First-principles data

| Compound | Symmetry | System | Method | Remark | Result | measured |
|---|---|---|---|---|---|---|
| (100)-oriented Sn2InAu8 surface | C2/m | 7.4 Å film | LDA | - | work function 4.66 eV | - |
| GaIn5NP4As | R3 | - | HSE | - | mean electron mass 0.07 electron masses | - |
| Y3PtAl3Si2 | P-62m | - | HSE | doubtful: it includes the strain energy of another functional's geometry | energy of formation -1.00 eV per atom | - |
| CoTiSr4O8 | Cmmm | neutral O interstitial, 28-atom cell | GGA-PBEsol | doubtful | net spin moment of the cell 2 μB | - |
| (100)-oriented CuCaBaO3 surface | C2/m | 6.2 Å film | r²SCAN | - | density of states within about 0.2 eV of the Fermi level 0.110 states/eV per atom | - |
| Ag8Sn | I4/mmm | (001) surface, 8.1 Å film | r²SCAN+SOC | doubtful | work function 4.36 eV | - |
| (010)-oriented Pb5STe4 surface | C2/m | 4.5 Å film | GGA-PBEsol | - | surface energy 0.26 J/m² | - |
| Pb8SSe6Te | Cmmm | neutral Pb vacancy (next to 1 S and 5 Se), 32-atom cell, from the pure elements | r²SCAN-L | doubtful: it includes the strain energy of another functional's geometry | defect formation energy 2.55 eV | - |
| (010)-oriented NiTaGe surface | Pnma | 7.5 Å film | r²SCAN+rVV10 | - | density of states within about 0.2 eV of the Fermi level 0.712 states/eV per atom | - |
| AlCo2Zr2 | Immm | - | r²SCAN | - | lattice constant a 4.028 Å; lattice constant b 5.231 Å; lattice constant c 7.517 Å; density 6.863 g/cm³; mean distance to the nearest neighbour 2.513 Å; shortest distance between two atoms 2.421 Å | - |
| Ni3Co3Fe | P6_3/m | - | GGA-PBEsol | - | volume 10.5 Å³ per atom | - |
| Ta2TiGe3Si3 | C2 | - | PET-OMat-S (machine-learned potential) | - | energy of formation -0.37 eV per atom | - |
| AlAu2Sr | Cmcm | - | LDA | - | density of states within about 0.4 eV of the Fermi level 0.448 states/eV per atom | - |
| In2SbSe | P4/mmm | Bi-for-In substitution (next to 2 Sb and 4 Se), 1 in 16 | r²SCAN+SOC | - | density of states within about 0.4 eV of the Fermi level 0.311 states/eV per atom | - |
| (110)-oriented Al2PdFe surface | P4/mmm | 4.1 Å film | r²SCAN | - | theoretical band gap 0.00 eV | - |
| In2Mg6N | P4/mmm | Sn-for-In substitution, 1 in 8 | PET-OMAD-S (machine-learned potential) | - | substitution energy -0.23 eV | - |
| α-silicon nitride | - | Mn-for-Si substitution (site 1 of 2), 1 in 24 | HISS | - | theoretical widest gap near the Fermi level 2.577 eV; theoretical gap between filled and empty levels 2.577 eV; net spin moment of the cell 3 μB; largest spin moment on one atom 2.684 μB | undoped Si3N4 (P31c): optical gap = 5.6 eV (powder, diffuse reflectance edge) |
| (11-20)-oriented VTi2WC4 surface | R3m | 7.5 Å film | r²SCAN+SOC | - | theoretical band gap 0.00 eV | - |
| AgRh4La2As3 | P-4m2 | neutral antisite Ag on the La sublattice, 30-atom cell, from the pure elements | r²SCAN | - | defect formation energy 3.26 eV | - |
| CdMg5Ir8Si2 | Amm2 | - | GGA-PBEsol | - | volume 14.2 Å³ per atom | - |
| Nb3S4 | P6_3/m | Co-for-Nb substitution, 1 in 12 | r²SCAN | - | substitution energy 1.97 eV | - |
| Ni3PtSc4 | R-3m | - | HSE | doubtful: it includes the strain energy of another functional's geometry | energy of formation -0.74 eV per atom | - |
| TiSi5C6 | R3 | In-for-Ti substitution, 1 in 4 | r²SCAN+rVV10 | - | theoretical widest gap near the Fermi level 1.623 eV; theoretical gap between filled and empty levels 0.194 eV | - |
| SbAs3P12 | R3m | - | HSE06+D3(BJ) | - | theoretical band gap 0.00 eV | - |